Simulation summary

At the HSE level, the (001) surface of orthorhombic LaYO3 in Pnma (5.8 Å film) shows a calculated direct gap E_g,dir of 4.436 eV.
At the HSEsol level, Cs2GeI4(100) surface in I4/mmm (11.6 Å film) shows a calculated direct gap E_g,dir of 1.579 eV.
According to HSE, CuGeAsSe(11-20) surface in R3m (3.9 Å film) has a calculated direct gap E_g,dir of 1.724 eV.
According to GGA-PBEsol, Cs2ZnSnTe4(100) surface in I-42m (18.0 Å film) has a calculated direct gap E_g,dir of 0.962 eV.
At the HSE12s level, the (100) face of hafnium dioxide (HfO2) in Pmn21 (5.1 Å film) shows a calculated direct gap E_g,dir of 4.516 eV. Measurements on bulk HfO2 (monoclinic, P21/c) find a smallest direct gap of 5.61 eV (powder, 300 K, diffuse reflectance).
According to r²SCAN+D3(BJ), ordered Hf0.6Zr0.4S1.6Te0.4 in Cm has a calculated direct gap E_g,dir of 0.358 eV.
According to HSE, Ga2AsSb in I-42d has a calculated direct gap E_g,dir of 0.953 eV. Experiment gives GaAs0.5Sb0.5 (alloy, F-43m) a band gap of 0.81 eV.
According to HSE, CdGaSbSe(11-20) surface in R3m (10.8 Å film) has a calculated direct gap E_g,dir of 1.702 eV.
At the HSEsol level, CsICl6(11-20) surface in R-3m (10.0 Å film) shows a calculated direct gap E_g,dir of 3.108 eV.
According to N12-SX, Cs2PbF2Cl2(100) surface in I4/mmm (12.2 Å film) has a calculated direct gap E_g,dir of 4.759 eV.
At the r²SCAN level, NaCdSbS3(001) surface in C2/c (16.5 Å film) shows a calculated direct gap E_g,dir of 2.262 eV.
According to HSE06+D3, a sheet of boron monoselenide (BSe) in P-3m1 (2 layers) (remark: doubtful: the cell may not be fully relaxed) has a calculated direct gap E_g,dir of 3.978 eV.
At the LDA level, the (010) surface of InAl3AsSb3 in Cm (4.3 Å film) shows a calculated direct gap E_g,dir of 1.663 eV.
At the r²SCAN level, BaZrN2(100) surface in P4/nmm (8.3 Å film) shows a calculated direct gap E_g,dir of 1.907 eV. Experimentally, bulk BaZrN2 (P4/nmm) has a smallest direct gap of 1.99 eV (298 K, diffuse reflectance).
At the r²SCAN+D3(BJ) level, Rb2MgClBr3(100) surface in Immm (12.5 Å film) shows a calculated direct gap E_g,dir of 4.663 eV.
At the GGA-PBEsol level, ullmannite-type IrBiTe(001) surface (6.5 Å film) shows a calculated direct gap E_g,dir of 0.296 eV.
At the HSE level, HfSnPtS6 in P312 shows a calculated direct gap E_g,dir of 2.340 eV and a reciprocal of the direction-averaged inverse hole effective mass of 1.148 m_e.
At the r²SCAN+D4 level, CaO4Cl2 in Ccce shows a calculated direct gap E_g,dir of 3.314 eV.
At the HSE level, ZrRuCoGa in F-43m (remark: doubtful) shows a calculated direct gap E_g,dir of 0.336 eV.